DFT results

YInN₂ (P3m1); r2SCAN; mean atomic volume 15 A^3/atom
MgMnFeS₃ (Pnma); r²SCAN+rVV10; mean atomic volume 17 A^3/atom
Ta3Be12C10 (Pmm2); r2SCAN; mean atomic volume 8 A^3/atom
ScF₃ (P222₁); r2SCAN; mean atomic volume 12 A^3/atom; vs experiment: ScF3 (Pm-3m): volume 16.15 Å³/atom (300 K, diffraction)
Fe₁₁O₁₆ (P2/m); r²SCAN+U; mean atomic volume 11 A^3/atom
MgAlSiN3 (Cc); HSE06; mean atomic volume 10 A^3/atom
Ni₃InP₅ (Pm); r²SCAN+rVV10; mean atomic volume 14 A^3/atom
Co3H2 (P-31c); r2SCAN; mean atomic volume 7 A^3/atom
MnRuO3(SO4) (C2221); r²SCAN+U+rVV10; mean atomic volume 12 A^3/atom
Sc₂MoO₆ (Pbcn), spin-restricted; r2SCAN; mean atomic volume 11 A^3/atom
ZrSn2S4 (C2/m); r²SCAN+rVV10; mean atomic volume 24 A^3/atom
CaFeScO₄ (Pnma); r²SCAN+U; mean atomic volume 13 A^3/atom
zabuyelite (Li₂CO₃) (C2/c); HSE06; mean atomic volume 10 A^3/atom; vs experiment: volume 9.74 Å³/atom (diffraction)
AlSn₂Se₅F (C2/m); r²SCAN+rVV10; mean atomic volume 25 A^3/atom
Y₃MnO₆ (P2/c); r²SCAN+U; mean atomic volume 13 A^3/atom
Ag₂InGe (P2₁/m); r2SCAN; mean atomic volume 20 A^3/atom
CoRh₃O₆ (R3m); r2SCAN; mean atomic volume 11 A^3/atom
Ta₇Bi (F4₁32), spin-restricted; r2SCAN; mean atomic volume 19 A^3/atom
Co₃Se₄ (P3̄1m); r2SCAN; mean atomic volume 17 A^3/atom; vs experiment: Co3Se4 (C2/m): volume 16.40 Å³/atom (diffraction)
Cu₃SnO₄ (P2₁/c); r²SCAN+rVV10; mean atomic volume 12 A^3/atom
Be3In2O4 (P-421m); r2SCAN; mean atomic volume 12 A^3/atom
SrMo₂O₄ (P4₂/mmc); r2SCAN; mean atomic volume 16 A^3/atom
Mg₂CoSe₃ (Pmm2); r²SCAN+rVV10; mean atomic volume 20 A^3/atom
FePb₂Sb (P2₁/m); r²SCAN+rVV10; mean atomic volume 26 A^3/atom